Simulation summary

Formula & Symmetry & Case & experimental value & Functional & Remark & Result \\
\hline
YGe2NbO8 & I-4 & -2% uniaxial strain along [100] & - & DFT-PBEsol & - & cell volume per atom 10.5 Å^3/atom \\
tetragonal BiInH₆ & I4/mmm & - & - & DFT (r2SCAN) & - & DOS within ~0.4 eV of E_F 0.103 states/eV per atom \\
Zn5Se4Te & I-4m2 & +2% biaxial strain in the (100) plane & - & hybrid DFT (HSE06) & - & calculated minimum direct energy gap 1.674 eV \\
orthorhombic ZrAl₂Sn & Pmm2 & [100] axis strained uniaxially by +2% & - & DFT-PBE & doubtful: the differences between the cells may be largely numerical noise or rounding & average nearest-neighbour interatomic distance 2.968 Å; shortest center-to-vertex distance in the Al coordination polyhedron 2.952 Å \\
LiScO2 & P41212 & - & - & DFT-PBEsol & - & heat of formation -2.90 eV per atom \\
zincblende cadmium(II) oxide & - & - & - & DFT (r2SCAN) & - & Voigt–Reuss–Hill shear modulus 15.63 GPa; Young's modulus E in the Hill approximation 44.72 GPa; E − E_rocksalt 93.92 meV per atom; polycrystalline Poisson's ratio ν (Hill average) 0.431; polycrystalline longitudinal sound velocity 4.463 km/s; transverse wave speed c_T in a polycrystalline solid 1.556 km/s \\
rhombohedral In₃Ga₂P₂As₃ & R3m & - & - & DFT (r2SCAN) & - & calculated minimum direct energy gap 0.493 eV \\
wurtzite gallium(III) phosphide & - & ε_biax = -1.5% in the (0001) plane & GaP (P63mc): band gap 2.19 eV (nanostructure, film, 10 K, photoluminescence excitation) & GW (G0W0 from PBE) & - & calculated energy band gap 2.03 eV \\
tetragonal Sn₂CdZnO₄ & P4/mmm & - & - & revTPSS & - & DOS within ~0.2 eV of E_F 0.172 states/eV per atom \\
tetragonal perovskite lead titanium oxide & - & [100] axis strained uniaxially by +1.2% & unstrained PbTiO3 (P4mm): volume 12.62 Å³/atom (298 K, diffraction) & DFT-PBEsol & - & cell volume per atom 12.6 Å^3/atom \\
hcp rhenium & P6₃/mmc & - & a = 2.76, c = 4.458 Å (powder X-ray diffraction), density 21.02 g/cm³ (hcp, 293 K) & DFT-PBE & - & a-axis length 2.774 Å; cell length c 4.481 Å; ρ 20.71 g/cm^3; average nearest-neighbour interatomic distance 2.754 Å \\
WMoGeSi3 & Amm2 & +2% uniaxial strain along [100] & - & DFT-PBE & - & cell volume per atom 14.3 Å^3/atom \\
orthorhombic Zr₄O₇Se & Pmm2 & - & - & MACE-MPA-0 (machine-learned potential) & - & frequency of the lowest Γ-point optical mode (negative values denote imaginary frequencies) -133.6 cm-1 \\
δ3-molybdenum mononitride & - & pressure: 10 GPa & - & DFT (r2SCAN) & - & DOS within ~0.4 eV of E_F 0.358 states/eV per atom \\
orthorhombic NiCu₂Al & Cmmm & ε_biax = -3% in the (010) plane & - & EAM (force field) & doubtful: it relaxed to a cell whose proportions differ from the given one's by over 8% & energy difference ΔE with respect to the unstrained lattice 5.982 meV per atom; ⟨σ_∥⟩ (tension positive) -2.922 GPa \\
Se & C2/m & - & - & DFT (LDA) & doubtful: the k-mesh, or the interpolation on it, may be too coarse & DOS within ~0.2 eV of E_F 0.164 states/eV per atom; mean Fermi speed 5.768 10⁵ m/s \\